According to PET-MAD-S 1.6 (machine-learned potential), Cl6Cs2PbSn (P4/mmm, #123) (at 8 GPa) has an average volume per atom of 28.9 Å³ per atom.
According to vdW-DF-cx, Co7Rh (Fmmm, #69) has an average volume per atom of 11.0 Å³ per atom.
According to LDA, SrFe2ZrO6 (P4/mmm) (at 3 GPa) has a density of states within about 0.2 eV of the Fermi energy of 0.557 states/eV per atom, a spin polarisation in the vicinity of the Fermi level of -58.30 % and a largest local magnetic moment (spin contribution) of 1.376 μB.
At the LDA level, NiAs-type ScTe (+3% biaxial strain in the (0001) plane) shows a density of states within about 0.2 eV of the Fermi energy of 0.786 states/eV per atom.
According to PET-MAD-S 1.6 (machine-learned potential), Br3ClCu4 (Pm-3m, #221) has a Hill shear modulus of 10.18 GPa, a Hill-averaged Young's modulus of 29.05 GPa, a stiffness matrix element C11 of 83.77 GPa, a stiffness matrix element C12 of 57.75 GPa, a stiffness matrix element C44 of 8.63 GPa and a ν_VRH of 0.427.
At the AM05 level, rutile O2Sn (+2% biaxial strain in the (110) plane) shows a strain energy of 14.41 meV/atom and an average of the two in-plane principal stresses (tension taken as positive) of 9.364 GPa.
At the SevenNet-0 (machine-learned potential) level, AgGdOSe (I41md, #109) shows an average volume per atom of 19.7 Å³ per atom.
According to MACE-MPA-0 (machine-learned potential), CeS (Fm-3m) (on the lattice of LaS) has a longitudinal sound speed in the polycrystalline material of 4.151 km/s, a polycrystalline transverse sound velocity of 2.527 km/s and a Debye temperature (elastic) of 282.8 K.
According to r2SCAN, AlMo2TaW4 (P4/mmm, #123) has an average volume per atom of 16.0 Å³ per atom.
At the PBEsol level, GeIn2Na2S6 (Cc, #9) (+1.6% uniaxial strain along [001], other dimensions held) shows a strain energy of 0.627 meV/atom and a σ (uniaxial, tension positive) of 0.694 GPa.
According to PBEsol, 2H-SiC (P63mc) (-1.2% biaxial strain in the (10-10) plane) (remark: without LO-TO splitting) has a highest-frequency Γ mode without LO–TO splitting of 851 cm⁻¹. Experimentally, unstrained SiC (3-layer polytype, F-43m) has a highest zone-centre phonon of 795 cm⁻¹ (Raman).
According to PBEsol, BaTaTe3 (P63/mmc, #194) (at 4.5 GPa) has a relative volume variation of -7.822 %.
According to PET-OMat-S (machine-learned potential), Ga7N2P5 (R3m, #160) (+1.5% biaxial strain in the (0001) plane) has an average volume per atom of 18.6 Å³ per atom.
At the PBE level, N2TaTi (P3m1, #156) shows a density of states within about 0.2 eV of the Fermi energy of 0.710 states/eV per atom and a Fermi-surface average of vF of 2.767 10⁵ m/s.
According to MACE-MPA-0 (machine-learned potential), Li7NaO4 (R-3m, #166) has a lowest Γ-point phonon frequency excluding acoustic modes (imaginary reported as negative) of -79.63 cm⁻¹.
At the GW (G0W0@PBE) level, perovskite F3KZn (Pm-3m, #221) shows a calculated E_gap of 7.27 eV.
According to PBE, Cl3Cs2I3Pb2 (P-4m2, #115) has a lowest Γ-point phonon frequency excluding acoustic modes (imaginary reported as negative) of -82.93 cm⁻¹.
At the PBE level, CuF2 (P42/mnm, #136) shows a density of states within about 0.2 eV of the Fermi energy of 0.780 states/eV per atom and a largest local magnetic moment (spin contribution) of 0.586 μB. Experimentally, CuF2 (P21/c) has an ordered moment of 0.75 μB (for Cu, at 1.9 K, by neutron diffraction, on a powder).
At the PBE level, O7SiSnY2 (Cm, #8) (on the lattice of Y2GeSiO7) shows a hole effective mass (harmonic mean over directions) of 3.579 m_e.
At the HSE06@PBE level, LuO7Si2Y (C2, #5) (+2.25% uniaxial strain along [010]) shows a calculated E_gap of 6.68 eV.
At the optB88-vdW level, Hf5S6Se4 (P-3m1) (P-3m1 order with 10% unlike pairs) (remark: doubtful: it includes the strain energy of another functional's geometry) shows a ΔE relative to the P3m1 configuration of 1.988 meV/atom.
At the r2SCAN level, scheelite-type AgO4Tc (+3% uniaxial strain along [001], other dimensions held) shows a me* of 1.37 m_e.
According to PBE, PbHgSeTe (P3m1) has a stiffness matrix element C11 of 41.45 GPa, a stiffness matrix element C12 of 20.33 GPa, a stiffness matrix element C13 of 15.42 GPa, a stiffness matrix element C33 of 30.67 GPa and a stiffness matrix element C44 of -8.14 GPa.
At the HSE06 level, half-Heusler FeSbTa (+3% uniaxial strain along [110]) shows a calculated direct band gap of 2.494 eV.
According to PBE, Al4GaIn3O12 (R3, #146) (at 10 GPa) has a hole effective mass (harmonic mean over directions) of 3.572 m_e.
According to PBEsol, AsGa3In2N4 (P1, #1) (+1.6% uniaxial strain along [001]) has a d_max from As to its first coordination shell of 2.519 Å and a ⟨ε⊥⟩ of -0.431 %.
At the PBEsol level, OZn (remark: doubtful) shows a relative permittivity εr (electronic contribution, averaged over directions) of 5.634. Experiment gives OZn (P63mc) an electronic permittivity of 3.72 (wurtzite, low temperature).
According to PBE0@PBE, AlGaIn2P4 (I-4, #82) (-1% biaxial strain in the (100) plane) has a calculated direct band gap of 2.871 eV.
At the HSE06 level, Pb2STe (R-3m, #166) (+2% uniaxial strain along [11-20]) shows a calculated direct band gap of 0.913 eV.
At the PBE level, CaCo2Si3 (P6/mmm, #191) shows a largest local magnetic moment (spin contribution) of 0.000 μB.
At the r2SCAN level, RuCuAl4 (P4/mmm) (-1% biaxial strain in the (001) plane) shows a lattice strain perpendicular to the (001) planes of 0.466 %.
According to SevenNet-0 (machine-learned potential), Sr2TiSnO6 (I4/m) (+3% uniaxial strain along [110], other dimensions held) has a strain energy of 8.723 meV/atom and a σ (uniaxial, tension positive) of 6.905 GPa.